Within rigid-ion Morse (force field), the (110) B3 ZnO surface (6.5 Å film) is found to have a surface energy γ of 1.29 J/m^2.
Within r2SCAN, the (11-20) ScAlN2 surface (R3m, #160) (9.8 Å film) is found to have an average distance from each atom to its closest neighbor of 1.913 Å, a height difference between the highest and lowest nuclei in the film of 8.452 Å and a min. internuclear distance of 1.812 Å.
Within PBE, zinc-blende GaBi (F-43m, #216) is found to have an electronic density of states near the Fermi level (within about 0.2 eV) of 0.126 states/eV per atom.
Within PBE, the (11-20) In2CO surface (P3m1, #156) (7.4 Å film) is found to have an E_vac − E_CBM of 4.88 eV.
Within LAK, a sheet of PtS2 is found to have an IP of 6.75 eV.
A neutral Ca vacancy (V(Ca)) in CaHfO2F2 (R3m, #160) (24-atom cell) was studied in LDA (remark: doubtful), where its net spin magnetization integrated over the cell equals 2 μ_B and its largest single-site spin moment (m_max) equals 0.423 μ_B.
the (010) MnP-type PdGe surface (Pnma, #62) (7.1 Å film) was studied in r2SCAN (remark: doubtful: it includes the strain energy of another functional's geometry), where its surface energy γ equals 1.26 J/m^2.
CdHg4S5 (Imm2, #44) was studied in mBJ, where its theoretical widest DOS gap near the Fermi level E_F equals 0.955 eV and its theoretical highest occupied to lowest unoccupied eigenvalue gap equals 0.955 eV.
Within PET-MAD-S 1.6 (machine-learned potential), 1T-HfS2 (P-3m1) (remark: doubtful: it includes the strain energy of another functional's geometry) is found to have an E_f of -1.83 eV atom⁻¹.
Within r2SCAN, a (100) film of YPO4 (about 10 Å thick, with Se for the outermost O) is found to have an E_vac − E_CBM of 2.53 eV.
The (010) surface of PdNiGe2 (P21/m) (5.2 Å film) was studied in PBEsol (remark: doubtful), where its electronic density of states near the Fermi level (within about 0.2 eV) equals 0.425 states/eV per atom.
As measured, InSe (layered, R3m) has an electron affinity of 4.45 eV (few layers). Within PBE+D3(BJ), an isolated sheet of γ-InSe (2 layers) is found to have an E_vac − E_CBM of 4.60 eV.
A slab model of the (110) surface of InSb (about 9 Å thick, with As for the outermost Sb) was studied in HSE06@PBE, where its theoretical band-gap energy equals 0.95 eV.
Within LDA, a Zn dopant on an Al site (Zn(Al)) in Cr3Si-type Nb3Al (25% Zn) is found to have an electronic density of states near the Fermi level (within about 0.4 eV) of 1.265 states/eV per atom.
ScTaC2 (R-3m, #166) was studied in PET-OMAD-S (machine-learned potential), where its atomic volume equals 11.4 Å3/atom.
A neutral Al vacancy (V(Al)) in AlAs (32-atom cell, As-rich) was studied in PBEsol, where its energy of formation equals 3.30 eV.
the (110) CsCl-type MgRh surface (Pm-3m, #221) (8.7 Å film) was studied in PBE, where its electronic density of states near the Fermi level (within about 0.2 eV) equals 0.913 states/eV per atom.
Within PET-OMAD-S (machine-learned potential), the (11-20) IrCu surface (P-6m2, #187) (8.0 Å film) is found to have a surface energy γ of 2.48 J/m^2.
As measured, bulk PtGe (Pnma) has a band gap of 0 eV (a metal, no gap). Within r2SCAN, the (001) MnP-type PtGe surface (Pnma, #62) (15.2 Å film) is found to have a theoretical band-gap energy of 0.00 eV.
Within r2SCAN+D3(BJ), an isolated sheet of ScSbSeTe2 (R3m, #160) (3 layers) is found to have a cleavage energy of 0.43 J/m^2.
Within PBE, the (11-20) AgAl surface (P-6m2, #187) (5.8 Å film) is found to have a vacuum work function of 4.02 eV.
Within r2SCAN, Pd2NiIr5Si8 (Cm) is found to have an electronic density of states near the Fermi level (within about 0.4 eV) of 0.147 states/eV per atom and an energy of mixing ΔE_mix (reference states: PdNi3Si4 and PdIr3Si4, both in space group Pm) of -24.89 meV per atom.
the (010) TaNb3Ru4 surface (Cmmm, #65) (5.9 Å film) was studied in r2SCAN (remark: doubtful: it includes the strain energy of another functional's geometry), where its surface energy γ equals 3.20 J/m^2.
In experiments on In (I4/mmm), the work function is 4.12 eV. the (111) bcc In surface (5.5 Å film) was studied in PBE, where its vacuum work function equals 4.08 eV.